{"compound": "BiAlZnTe", "space_group": "Cm", "method": "r2SCAN+D3(BJ)-ATM", "V/N [Å3/atom]": 30.0}
{"compound": "ordered Ge₀.₅Sn₂.₅C", "space_group": "Pmm2", "method": "PET-MAD-S 1.6 (machine-learned potential)", "V/N [Å3/atom]": 23.8}
{"compound": "CuAu-ordered Ga₀.₅Al₀.₅As", "space_group": "P4̄m2", "system": "at 2 GPa", "method": "GFN1-xTB (tight binding)", "V/N [Å3/atom]": 22.1}
{"compound": "B19 RhMo", "method": "AM05", "V/N [Å3/atom]": 14.2}
{"compound": "Zn₃Hg₂Se₄Te", "space_group": "R3m", "system": "-0.5% isotropic strain within the (0001) plane", "method": "SevenNet-l3i5+D3(BJ) (machine-learned potential)", "V/N [Å3/atom]": 26.3}
{"compound": "GaMg", "space_group": "Pm3̄m", "method": "HISS", "V/N [Å3/atom]": 19.1, "experiment": "GaMg (I41/a): volume 19.16 Å³/atom (diffraction)"}
{"compound": "Ga₃Ru₄Mn", "space_group": "R3̄m", "method": "r2SCAN+rVV10", "remark": "not the ground state", "V/N [Å3/atom]": 13.3}
{"compound": "Al3BAs4", "space_group": "R3m", "method": "r2SCAN+rVV10", "V/N [Å3/atom]": 20.5}
{"compound": "B2 NiMn", "space_group": "Pm-3m", "system": "-0.8% uniaxial strain along [110]", "method": "DFT-HSE06", "V/N [Å3/atom]": 12.9, "experiment": "unstrained NiMn (Pm-3m): volume 13.23 Å³/atom (diffraction)"}
{"compound": "ordered Cd₀.₂₅Mg₀.₇₅O", "space_group": "R3̄m", "method": "mBEEF", "V/N [Å3/atom]": 10.2}
{"compound": "TiN", "space_group": "P63/mmc", "method": "PET-MAD-S 1.6 (machine-learned potential)", "V/N [Å3/atom]": 9.9, "experiment": "TiN (Fm-3m): volume 9.51 Å³/atom (diffraction)"}
{"compound": "PtNiW₂", "space_group": "Pmmm", "method": "r2SCAN+rVV10", "V/N [Å3/atom]": 14.1}
{"compound": "Co3PtN", "space_group": "Pm-3m", "system": "+1% biaxial strain in the (001) plane", "method": "DFT-r2SCAN", "V/N [Å3/atom]": 11.0}
{"compound": "scheelite WSrO₄", "system": "[110] axis strained uniaxially by -0.8%", "method": "DFT-PBEsol", "V/N [Å3/atom]": 14.4}
{"compound": "CaCsAs", "space_group": "P4/nmm", "method": "mBEEF", "V/N [Å3/atom]": 38.2}
{"compound": "CsBrF2", "space_group": "R-3m", "system": "-1.5% biaxial strain in the (0001) plane", "method": "MACE-MPA-0 (machine-learned potential)", "V/N [Å3/atom]": 24.5}
{"compound": "RhIr₂Fe", "space_group": "I4̄m2", "method": "mBEEF", "V/N [Å3/atom]": 13.2}
{"compound": "ZnAlCu₂Mg₈", "space_group": "P422", "system": "[001] axis strained uniaxially by -0.5%", "method": "SevenNet-l3i5 (machine-learned potential)", "V/N [Å3/atom]": 19.4}
{"compound": "AuCu₂Na₃C₆", "space_group": "C2/m", "method": "PET-MAD-S 1.6 (machine-learned potential)", "V/N [Å3/atom]": 17.3}
{"compound": "AlB2-type ScB₂", "system": "+0.8% isotropic strain within the (0001) plane", "method": "DFT-PBEsol", "V/N [Å3/atom]": 10.0, "experiment": "unstrained ScB2 (P6/mmm): volume 10.08 Å³/atom (diffraction)"}
{"compound": "PbHf₂C MAX phase", "method": "N12", "V/N [Å3/atom]": 17.4}
{"compound": "Zn₃PCl₂I", "space_group": "Pm", "method": "DFT-PBEsol", "V/N [Å3/atom]": 25.4}
{"compound": "TaMg₃N₃", "space_group": "Cmcm", "method": "DFT-r2SCAN", "V/N [Å3/atom]": 13.1}
{"compound": "ZnNb", "space_group": "P4/mmm", "method": "PET-MAD-S 1.6 (machine-learned potential)", "V/N [Å3/atom]": 15.8}
{"compound": "CuSrSi", "space_group": "P6̄m2", "method": "DFT-HSE06", "V/N [Å3/atom]": 22.9}
{"compound": "GaV₃C₂", "space_group": "P6₃/mmc", "method": "PET-OMAD-S (machine-learned potential)", "V/N [Å3/atom]": 10.7}
{"compound": "AgInTe2", "space_group": "I-42d", "system": "+2.25% uniaxial strain along [110]", "method": "DFT-r2SCAN", "V/N [Å3/atom]": 34.3, "experiment": "unstrained AgInTe2 (I-42d): volume 33.02 Å³/atom (diffraction)"}
{"compound": "GaMnGe", "space_group": "Fmmm", "method": "DFT-PBEsol", "V/N [Å3/atom]": 14.4}
{"compound": "OsCeNaH₆", "space_group": "F4̄3m", "system": "at 8 GPa", "method": "HISS", "V/N [Å3/atom]": 9.6}
{"compound": "Zr₂N₂O", "space_group": "I4/mmm", "method": "DFT-PBEsol", "V/N [Å3/atom]": 17.6}
{"compound": "VTaSiC₃", "space_group": "P3m1", "method": "DFT-r2SCAN", "V/N [Å3/atom]": 11.9}
{"compound": "AlTiCe₂O₆", "space_group": "R3̄", "method": "DFT-r2SCAN", "V/N [Å3/atom]": 11.5}